Computed values

crystal  space group  case  method  remark  result  measured
Cu2SiTe3  Cc  neutral Cu vacancy, Cu-rich  r²SCAN+rVV10  -  defect formation energy -0.13 eV  -
LiGeTaO5  C2/c  -  DFT (r2SCAN)  -  density 5.62 g/cm³; energy above competing phases 13 meV/atom; cohesive energy 5.93 eV/atom  -
Al7Cd16Ag8SbS32  I-42m  -  r²SCAN, without spin-orbit coupling, at 300 K  -  density-of-states mass of the electrons 0.26 mₑ; density-of-states mass of the holes 5.23 mₑ  -
Sc5SbTe5  Cm  -  r²SCAN, for its lowest face  -  surface energy 0.62 J/m²; work function 3.97 eV  -
SrPbGeO4  P212121  -  hybrid DFT (HSE06)  -  theoretical band gap 4.82 eV  -
SmLiS2  R-3m  -  DFT (r2SCAN)  -  shear modulus 27 GPa; Young's modulus 69 GPa  -
Ni6Pr3Si2  Im-3m  -  DFT (PBEsol)  -  volume 15.8 Å³ per atom  -
BeCdGe2As4  I-4  interstitial Cd  r²SCAN, against HSE06's band edges  -  defect's donor level, below the conduction-band bottom 0.49 eV; defect's deepest level, from the nearer band edge 0.49 eV  -
Bi4As2Se3  P-3m1  -  DFT (r2SCAN)  -  volume 29.7 Å³ per atom  -
greenockite (CdS)  -  -  DFT (r2SCAN)  -  volume 25.4 Å³ per atom  volume 25.12 Å³/atom (diffraction)
Pd5ZrSi  P4/mmm  (001) slab  RPA, on RPBE's structures  -  adsorption energy of H in the RPA -0.37 eV; adsorption energy of CO in the RPA -0.40 eV; adsorption energy of H less that of CO in the RPA 0.03 eV  -
Ba4O3H2  Cmce  -  DFT (r2SCAN)  -  volume 21.0 Å³ per atom  -
GdNi3AlB  P6/mmm  -  DFT (r2SCAN)  -  volume 13.0 Å³ per atom  -
WPt  P4/mmm  (101) surface  RPBE  on (101), next to Pt and W  barrier to splitting adsorbed N2 in RPBE 1.79 eV; barrier to splitting gaseous N2 in RPBE 1.27 eV; energy of N2's fragments side by side in RPBE -0.97 eV; transition-state energy for splitting N2 in RPBE 1.27 eV  -
Sn5Ac  Immm  (114) slab  DFT (r2SCAN)  -  surface energy 0.58 J/m²  -
Rb8Na16Sb8TeSe31  Cm  (110) surface  DFT (r2SCAN)  -  surface energy 0.25 J/m²  -
SrGeO3  Pm-3m  -  hybrid DFT (HSE06)  -  theoretical band gap 2.08 eV  band gap 2.8 eV (cubic perovskite)
double perovskite NbCoSr2O6  Fm-3m  -  hybrid DFT (HSE06)  -  energy of formation -2.61 eV per atom  -
Zr3As  P4_2/n  (310) slab  r²SCAN+rVV10  -  work function 3.35 eV  -
AlGeTe3  P-31m  -  hybrid DFT (HSE06)  -  energy of formation -0.33 eV per atom  -
Sn2Pr2O7  Fd-3m  -  hybrid DFT (HSE06)  4f levels left out  theoretical band gap 4.45 eV  -
C54 TiSi2  -  -  DFT (r2SCAN)  -  density 4.12 g/cm³; energy above competing phases 23 meV/atom; cohesive energy 5.20 eV/atom; states at Fermi level 0.35 per eV per atom  density 4.1 g/cm³
Zn2Ge2SbAs3  C2  -  r²SCAN+rVV10  -  density 5.47 g/cm³; energy above competing phases 21 meV/atom; cohesive energy 3.08 eV/atom  -
Zn7SrBa8As8F8  I-4m2  -  r²SCANh  -  net moment 0.00 μB per atom  -